Computed values

Within CHGNet 0.3.0 (machine-learned potential), ZrPtAl [P-62m] is found to have an atomic volume of 18.0 Å3/atom.
Within rev-vdW-DF2, monoclinic SbTeSe₄ [C2/m, no. 12] is found to have an atomic volume of 27.0 Å3/atom.
Within PET-OMat-S (machine-learned potential), tetragonal NpAsS [P4/nmm, no. 129] (+1.5% isotropic strain within the (001) plane) is found to have an atomic volume of 20.6 Å3/atom.
CoCu3 [Pm-3m] (spins parallel) was studied in AM05, where its atomic volume equals 11.1 Å3/atom.
cubic Nb₃TaB₄ [Pm3̄m, no. 221] (uniaxial strain ∥ [110]: +0.8%) was studied in SG4, where its atomic volume equals 12.0 Å3/atom.
orthorhombic NaS [Cmce, no. 64] was studied in PET-OMAD-S (machine-learned potential) (remark: doubtful: it relaxed to a cell whose proportions differ from the given one's by over 8%), where its atomic volume equals 22.1 Å3/atom. Experiment gives NaS (R-3m) a volume of 26.23 Å³/atom (diffraction).
rhombohedral AlIn₃P₄ [R3̄m, no. 166] was studied in PET-OMat-S (machine-learned potential), where its atomic volume equals 19.9 Å3/atom.
rhombohedral SnSi₇ [R3̄m, no. 166] was studied in PBEsol, where its atomic volume equals 21.3 Å3/atom.